DFT results

BLYP run on beta-Ga2O3 in C2/m finished: E_f = -1.83 eV/atom; vs experiment: formation enthalpy = -1080 kJ/mol (298 K)
vdW-DF3-opt2 run on triclinic copper(II) tungstate in P-1 finished: atomic volume = 11.2 Å^3/atom; vs experiment: volume = 11.10 Å³/atom (diffraction)
r2SCAN+rVV10 run on olivine-type lithium nickel phosphate (remark: the highest of several in any direction; with HSE06's ε∞) finished: longitudinal-optical (LO) phonon frequency at the Brillouin zone center = 1182 cm-1
revPBE, Reuss's bound, as under hydrostatic pressure run on V6O13 in C2/m finished: K0 = 110 GPa
hybrid DFT (HSE06) run on tetragonal cadmium silicon phosphide (CdSiP2) in I-42d finished: highest zone-center phonon frequency with LO-TO splitting = 515 cm-1
r2SCAN+D3 run on orthorhombic CsSmCdSe3 in Cmcm finished: atomic volume = 32.0 Å^3/atom; vs experiment: volume = 31.66 Å³/atom (153 K, diffraction)
B3LYP run on marcasite FeTe2 in Pnnm finished: calculated minimum vertical gap between the valence and conduction bands = 2.20 eV
r2SCAN0 run on rhombohedral cesium germanium triiodide (CsGeI3) in R3m finished: calculated minimum vertical gap between the valence and conduction bands = 2.17 eV; vs experiment: band gap = 1.6 eV
r2SCAN+rVV10, under hydrostatic pressure run on orthorhombic gadolinium orthoferrite (GdFeO3) in Pnma finished: K0 = 196 GPa; vs experiment: bulk modulus = 182.9 GPa (orthorhombic perovskite, single crystal, high-pressure single-crystal X-ray diffraction)
HSE06+D3 run on Ba2BiFeS5 in Pnma (remark: in its own antiferromagnetic order) finished: net magnetic moment μ = 0.00 μB/atom
MS2 run on RbCaF3 in Pm-3m finished: atomic volume = 17.7 Å^3/atom; vs experiment: volume = 17.56 Å³/atom (diffraction)
DFT (r2SCAN) run on barium metal-I finished: lattice parameter a = 5.071 Å; vs experiment: a = 5.03 Å (bcc)
optB86b-vdW run on YbPO4 in I41/amd finished: atomic volume = 11.8 Å^3/atom; vs experiment: volume = 11.52 Å³/atom (diffraction)
DFT (PBEsol) run on rock salt thulium monotelluride, 4f in valence (remark: the same as without the splitting, since it is a metal in PBEsol) finished: highest zone-center phonon frequency with LO-TO splitting = 133 cm-1; vs experiment: zone-centre LO phonon = 146 cm⁻¹ (IR reflectivity)
MS2 run on monoclinic Pb2NbO2(SeO3)2Cl in P21 finished: E_f = -1.46 eV/atom
G0W0@HSE06 run on Tl3AsS4 in Pnma, on the r2SCAN+rVV10 structure finished: calculated minimum vertical gap between the valence and conduction bands = 2.78 eV; vs experiment: band gap = 1.8 eV